Task: estimate the r2SCAN+rVV10 result for WAl [Cmmm].
Answer: density of states within about 0.2 eV of the Fermi energy 0.426 states/eV per atom and mean carrier speed at the Fermi energy 7.658 10⁵ m/s

Q: What does vdW-DF give for fluorite-type cobalt disilicide (biaxially strained by -3% in the (001) plane)?
A: The density of states within about 0.2 eV of the Fermi energy is 0.381 states/eV per atom, the mean carrier speed at the Fermi energy is 6.774 10⁵ m/s, the strain energy is 12.77 meV/atom and the mean biaxial stress (tension positive) is -5.066 GPa.

Task: estimate the PBEsol+SOC result for TaWMo2 [P2/m] (biaxially strained by -1% in the (001) plane).
Answer: density of states within about 0.2 eV of the Fermi energy 0.419 states/eV per atom and mean carrier speed at the Fermi energy 7.216 10⁵ m/s

Task: estimate the PBE+D3(BJ) result for Bi3Se4 [R-3m].
Answer: density of states within about 0.2 eV of the Fermi energy 0.396 states/eV per atom

Task: estimate the LDA (VWN) result for LiAg [R-3m].
Answer: density of states within about 0.2 eV of the Fermi energy 0.331 states/eV per atom and mean carrier speed at the Fermi energy 10.07 10⁵ m/s

Task: estimate the PBE result for Co [Im-3m].
Answer: density of states within about 0.2 eV of the Fermi energy 1.424 states/eV per atom, mean carrier speed at the Fermi energy 3.333 10⁵ m/s, spin polarization near the Fermi level -79.64 % and maximum local spin moment 1.774 Bohr magnetons
Experiment gives Co (Im-3m) an ordered moment of 1.7 μB (film, for Co).

Q: What does PBE give for Sc2TaAsN4 [P-6m2]?
A: The density of states within about 0.2 eV of the Fermi energy is 0.077 states/eV per atom.

Q: What does PBEsol give for Pb2GeSn [P3m1]?
A: The density of states within about 0.2 eV of the Fermi energy is 0.603 states/eV per atom and the mean carrier speed at the Fermi energy is 5.914 10⁵ m/s.

Q: What does rev-vdW-DF2 give for Nb2SSe2Te [P3m1]?
A: The density of states within about 0.2 eV of the Fermi energy is 1.020 states/eV per atom.

Q: What does LDA give for PbHgSe2 [P-6m2]?
A: The density of states within about 0.2 eV of the Fermi energy is 0.145 states/eV per atom.

Task: estimate the PBE result for TaNbWC3 [P3m1] (-1.5% biaxial strain in the (0001) plane).
Answer: density of states within about 0.2 eV of the Fermi energy 0.394 states/eV per atom, strain energy 9.245 meV/atom and mean biaxial stress (tension positive) -8.823 GPa

Q: What does TPSS give for Mo6CuPt [Pm-3]?
A: The density of states within about 0.2 eV of the Fermi energy is 0.823 states/eV per atom.